Simulation summary

SnO2 (space group C2221) by rSCAN -> calculated energy band gap 2.8 eV; vs experiment: SnO2 (P42/mnm): band gap 3.6 eV (300 K, optical)
HfSiC2 (space group R3m, rhombohedral) by SCAN -> calculated energy band gap 1.6 eV
ZrSrN2 (space group R-3m, rhombohedral), -2.4% biaxial strain parallel to (0001), zero out-of-plane strain by DFT (LDA) -> mean NN distance 2.294 Å, minimum first-shell distance around N 2.209 Å, largest N–ligand distance in the first coordination shell 2.209 Å
chalcopyrite silver aluminum diselenide (space group I-42d, tetragonal), biaxially strained by -3% in the (100) plane by DFT-PBE -> min. optical phonon freq. at Γ (imag. as negative) 17.64 cm^-1
ordered Mg0.5Zn0.5O (space group R-3m, rhombohedral), uniaxially strained by -2% along [0001] by MACE-MPA-0 (machine-learned potential) -> E_strain 3.235 meV/atom, uniaxial stress (+ tensile, − compressive) -5.172 GPa
In2Ga3Al3N8 (space group Pm), +1.12% shear strain between [001] and [010] by HSE06@PBE -> calculated energy band gap 2.1 eV
zirconium nitride bromide (ZrNBr) (space group Pmmn, orthorhombic), biaxially strained by +0.8% in the (001) plane by r2SCAN+D3(BJ) (remark: doubtful) -> directional harmonic mean hole mass ⟨1/m_h*⟩⁻¹ 0.719 mₑ
Pb6OSe5 (space group C2/m, monoclinic) by SevenNet-0 (machine-learned potential) -> bulk modulus 26 GPa
cerium hexaboride (CeB6) (space group Pm-3m, cubic), uniaxially strained by +1% along [111] by DFT-PBE -> min. optical phonon freq. at Γ (imag. as negative) 161.8 cm^-1
AlInO3 (space group R32, rhombohedral), constrained to the InGaO3 lattice by DFT-PBE -> calculated energy band gap 1.9 eV
B5AlSb6 (space group Cm, monoclinic) by DFT-PBEsol -> average B-site bond length (4 nearest neighbors) 2.296 Å
BaSrZrHfO6 (space group Pmmm), on the lattice of BaSrZrTiO6 by DFT (LDA) -> calculated E_g (direct) 3.495 eV
Cd2Mn3O8 (space group C2/m), +1.5% biaxial strain in the (010) plane by PET-OMat-S (machine-learned potential) -> average volume per atom 12 Å^3/atom; vs experiment: unstrained Cd2Mn3O8 (C2/m): volume 11.22 Å³/atom (diffraction)
rock-salt HfC (space group Fm-3m), +2% biaxial strain in the (001) plane by PET-OMAD-S (machine-learned potential) (remark: without LO-TO splitting) -> top zone-centre optical mode 426 cm^-1
MoMgPb2O6 (space group Fm-3m, cubic) by revPBE+U -> electron effective mass m* 1.04 mₑ
ScRbOSe (space group Pmm2, orthorhombic) by DFT-PBEsol (remark: doubtful) -> directional harmonic mean hole mass ⟨1/m_h*⟩⁻¹ 0.469 mₑ